Calculated properties

When Lu$_{2}$Ba$_{2}$S$_{5}$ in Ima2 is calculated with HSE, the calculated band-gap energy is 3.02 eV. When Hf2TeSH2Br2 in Pm is calculated with rev-vdW-DF2, the onset energy of strong light absorption (abs. coeff. 10/μm) is 1.995 eV, the reflectivity at 589 nm is 33.24 %, the refractive index at 589 nm is 3.582, the imaginary part of the refractive index at 589 nm is 0.682, the refractive index at 193 nm is 2.054 and the imaginary part of the refractive index at 193 nm is 2.077. When Co3Ru2 in P4/mmm is calculated with GGA-PBEsol, the average DOS within approximately ±0.2 eV of the Fermi level is 1.391 states/eV per atom, the electron spin polarization in an energy window around E$_{F}$ is -4.43 %, the isotropic shear modulus μ (Hill approximation) is 163.1 GPa, the polycrystalline Young's modulus (Hill) is 409.4 GPa, the single-crystal elastic constant C11 is 499.1 GPa and the single-crystal elastic constant C12 is 131.8 GPa. We ran GGA-PBEsol on WTi$_{5}$C$_{2}$ in Pm and found that its average DOS within approximately ±0.2 eV of the Fermi level is 0.769 states/eV per atom. When LaGeBi$_{2}$ in P4/mmm is calculated with MS-PBEl (remark: doubtful), the average DOS within approximately ±0.2 eV of the Fermi level is 0.632 states/eV per atom and the ⟨v$_{F}$⟩ is 6.809 10⁵ m/s. When In$_{2}$Ag$_{4}$Ca$_{3}$ in C2/m is calculated with GGA-PBEsol, the mean atomic volume is 23.7 Å³/atom. We ran r²SCAN on AlZnAg$_{2}$Te$_{4}$ in Ama2 and found that its mean atomic volume is 30.3 Å³/atom. We ran LDA on CuCo$_{4}$Ta in F-43m (remark: doubtful: it includes the strain energy of another functional's geometry) and found that its heat of formation is -0.10 eV per atom. We ran M08-HX on Na2SiSe3 in Cmc21 (+1% biaxial strain in the (001) plane, other dimensions held) and found that its calculated band-gap energy is 5.00 eV. We ran GGA-PBEsol on Nb$_{2}$Cs$_{3}$S$_{11}$ in C2/c and found that its elastic Debye temperature θ$_{D}$ is 137.1 K. We ran MS2 on 1T-TiSe$_{2}$ and found that its average DOS within approximately ±0.2 eV of the Fermi level is 0.218 states/eV per atom and its ⟨v$_{F}$⟩ is 3.263 10⁵ m/s. We ran r²SCAN+D3(BJ) on BaAs2Cl8 in C2/m and found that its calculated band-gap energy is 3.19 eV. We ran r²SCAN+D3(BJ) on VMo$_{3}$Se$_{8}$ in P-6m2 and found that its heat of formation is -0.77 eV per atom. We ran rVV10 on C16H12O2Se9 in P-1 (on the lattice of C16H12O2S9) and found that its reciprocal of the direction-averaged inverse hole effective mass is 1.712 m0. We ran GGA-PBEsol on Fe$_{5}$Si in P-3m1 and found that its mean atomic volume is 10.7 Å³/atom. We ran PET-MAD-S 1.6 (machine-learned potential) on YAgSe2 in C2/m and found that its mean atomic volume is 26.3 Å³/atom. We ran PET-OMat-S (machine-learned potential) on Mo$_{2}$V$_{3}$ in R-3m (-3% uniaxial strain along [11-20]) and found that its mean atomic volume is 14.3 Å³/atom. We ran HSE on NbGaO$_{4}$ in C2/m (+1.5% uniaxial strain along [100]) and found that its mean atomic volume is 12.5 Å³/atom. Measurements on unstrained NbGaO4 (C2) find a volume of 12.59 Å³/atom (diffraction). When NiCoNb$_{2}$Si$_{4}$ in Pm is calculated with HSE, the heat of formation is -0.46 eV per atom. We ran MACE-MPA-0 (machine-learned potential) on Ti$_{4}$C$_{2}$PSe in P-6m2 and found that its heat of formation is -1.04 eV per atom. We ran r²SCAN on TcBa$_{2}$O$_{4}$ in I4/mmm and found that its average DOS within approximately ±0.2 eV of the Fermi level is 0.368 states/eV per atom. We ran GGA-PBEsol on tetragonal TiCaO$_{3}$ (remark: doubtful) and found that its reciprocal of the direction-averaged inverse hole effective mass is 1.968 m0. We ran rVV10 on MnCu$_{2}$GeS$_{4}$ in I-42m (+1% biaxial strain in the (001) plane) and found that its net spin moment is 0.62 μ_B/atom. When TaHfScO$_{6}$ in P-31c (-2.25% biaxial strain in the (0001) plane) is calculated with GGA-PBEsol, the mean atomic volume is 11.8 Å³/atom. When hexagonal WO3 in P6/mmm (+2% biaxial strain in the (11-20) plane) is calculated with LDA (remark: doubtful), the reciprocal of the direction-averaged inverse hole effective mass is 1.818 m0. We ran WC on GaMnRh2 in P4/mmm and found that its net spin moment is 1.02 μ_B/atom. We ran GGA-PBEsol on AlMn in P4/mmm (+3% uniaxial strain along [110]) and found that its mean ε$_{trans}$ is -1.103 %. We ran HSE06+D3(BJ) on C$_{3}$Br$_{3}$N$_{3}$ in C2/c (remark: doubtful) and found that its electron effective mass is 1.77 m0. When WLiRbO$_{4}$ in P6$_{3}$ is calculated with r²SCAN (remark: doubtful: the cell is unstable against strain in DFT), the single-crystal elastic constant C44 is 6.03 GPa, the Poisson's ratio from the Hill-averaged bulk and shear moduli is 0.342, the speed of sound (longitudinal, polycrystalline) is 2.980 km s⁻¹, the v$_{t}$ (polycrystal) is 1.460 km s⁻¹ and the elastic Debye temperature θ$_{D}$ is 185.7 K. We ran HISS on ordered LaCoSi$_{0.5}$Ge$_{0.5}$P in P2$_{1}$/m (spins ferromagnetic) and found that its calculated band-gap energy is 0.00 eV. We ran HSE06+D3(BJ) on Zn2Ga2S2Se3 in P-3m1 and found that its heat of formation is -0.76 eV per atom. When CoTiGe in Pnma is calculated with r²SCAN, the heat of formation is -0.58 eV per atom.